Calculated properties

When unstrained WS2 (3R, R3m) is measured, the smallest direct gap is 2.06 eV (77 K, A exciton transition energy, exciton binding not added).
Q: What does GFN1-xTB (tight binding) give for 3R-tungsten(IV) sulfide (under biaxial strain of -4.5% in the (0001) plane, other dimensions fixed)?
A: The theoretical smallest valence-to-conduction band gap at the same k-point is 2.511 eV.

Q: What does r²SCAN+rVV10 give for HfSn$_3$O$_8$ (I$\bar{4}$2m)?
A: The theoretical smallest valence-to-conduction band gap at the same k-point is 2.632 eV.

Task: estimate the PBE result for Cs2PdI6 (I4/mmm) ((001) biaxial strain, ε = +1%).
Answer: theoretical smallest valence-to-conduction band gap at the same k-point 0.648 eV

In the lab, ZnTe (P63mc) shows a band gap of 2.3 eV (nanostructure, micro-photoluminescence of single nanowires at room temperature).
Q: What does WC give for wurtzite ZnTe (P63mc) (at 4 GPa)?
A: The theoretical smallest valence-to-conduction band gap at the same k-point is 1.841 eV.

Q: What does LDA give for NaZnHBr2 (Pmmm)?
A: The theoretical smallest valence-to-conduction band gap at the same k-point is 2.313 eV.

Measurements on unstrained Cu2ZnSnSe4 (tetragonal (kesterite or stannite), I-4) find a band gap of 0.95 eV (300 K, spectroscopic ellipsometry).
Q: What does HSE06 give for stannite copper zinc tin selenide ((001)-plane biaxial strain: +1.6%)?
A: The theoretical smallest valence-to-conduction band gap at the same k-point is 0.492 eV.

Task: estimate the PBE result for SnGeSi$_2$O$_8$ (P1) (under biaxial strain of +3% in the (001) plane, other dimensions fixed).
Answer: theoretical smallest valence-to-conduction band gap at the same k-point 2.862 eV

Q: What does r²SCAN give for Al$_8$P$_5$As$_3$ (Pm) (lattice parameters set to Ga$_8$P$_5$As$_3$ values)?
A: The theoretical smallest valence-to-conduction band gap at the same k-point is 2.076 eV.

Task: estimate the HSEsol result for Ge$_2$ZrTiO$_8$ (P$\bar{4}$2m) (lattice parameters set to Hf$_2$ZrTiO$_8$ values).
Answer: theoretical smallest valence-to-conduction band gap at the same k-point 1.221 eV

Experiment gives unstrained ZnS (sphalerite, F-43m) a band gap of 3.6 eV.
Task: estimate the HSE06@PBE result for zinc-blende ZnS (F-43m) (-1% biaxial strain in the (001) plane).
Answer: theoretical smallest valence-to-conduction band gap at the same k-point 3.423 eV

Task: estimate the HSE06@PBE result for Na$_2$Be$_2$O$_3$ (P2$_1$/c) ([001]–[010] shear strain: +2.25%).
Answer: theoretical smallest valence-to-conduction band gap at the same k-point 6.181 eV

Task: estimate the PBE result for YScAl$_2$N$_4$ (R$\bar{3}$m).
Answer: theoretical smallest valence-to-conduction band gap at the same k-point 1.235 eV

Task: estimate the GW (G₀W₀@PBE) result for Na$_4$Br$_3$Cl (Pm$\bar{3}$m) ((001)-plane biaxial strain: +2%).
Answer: theoretical smallest valence-to-conduction band gap at the same k-point 6.912 eV

Task: estimate the PBE+D4 result for In$_2$GaAlAs$_4$ (Pmm2) ((100)-plane biaxial strain: -0.8%).
Answer: theoretical smallest valence-to-conduction band gap at the same k-point 0.297 eV

In the lab, unstrained LaAlO3 (perovskite, R-3c) shows a band gap of 5.6 eV.
Q: What does HSE06+D3(BJ) give for rhombohedral perovskite lanthanum aluminium oxide ((0001)-plane biaxial strain: +1.6%)?
A: The theoretical smallest valence-to-conduction band gap at the same k-point is 5.620 eV.

Measurements on SnS1.25Se0.75 (alloy, P-3m1) at ambient pressure find an optical gap of 1.71 eV (300 K, piezoreflectance).
Task: estimate the HSE06 result for Sn$_4$S$_5$Se$_3$ (Cm) (pressure: 4 GPa).
Answer: theoretical smallest valence-to-conduction band gap at the same k-point 1.204 eV

Task: estimate the GW (G₀W₀@PBE) result for InAl$_5$As$_6$ (Pmm2).
Answer: theoretical smallest valence-to-conduction band gap at the same k-point 1.760 eV

Q: What does LDA give for SnGe$_2$O$_6$ (C222) (lattice parameters set to SnSi$_2$O$_6$ values)?
A: The theoretical smallest valence-to-conduction band gap at the same k-point is 3.172 eV.

Q: What does GW (G₀W₀@PBEsol) give for Ge$_2$CO$_2$ (I$\bar{4}$m2) ((001)-plane biaxial strain: -3%)?
A: The theoretical smallest valence-to-conduction band gap at the same k-point is 3.096 eV.

In the lab, unstrained Mo0.5W0.5S2 (alloy, 2H, P63/mmc) shows a smallest direct gap of 1.94 eV (80 K, reflectance spectroscopy).
Task: estimate the PBE+D3(BJ) result for WMoS$_4$ (P$\bar{6}$m2) ((0001)-plane biaxial strain: +3%).
Answer: theoretical smallest valence-to-conduction band gap at the same k-point 1.224 eV

Task: estimate the PBE0@PBE result for LiSbO$_2$ (R$\bar{3}$m).
Answer: theoretical smallest valence-to-conduction band gap at the same k-point 2.787 eV

Task: estimate the PBE result for BaSrHf2O6 (Fm-3m) ((001) biaxial strain, ε = -1.2%).
Answer: theoretical smallest valence-to-conduction band gap at the same k-point 3.615 eV

Q: What does GW (G₀W₀@PBE) give for Ga$_3$P$_2$As (P3m1) (pressure: 4 GPa)?
A: The theoretical smallest valence-to-conduction band gap at the same k-point is 2.071 eV.

Q: What does HSE06@PBE give for MgHgS$_2$ (R3m)?
A: The theoretical smallest valence-to-conduction band gap at the same k-point is 1.682 eV.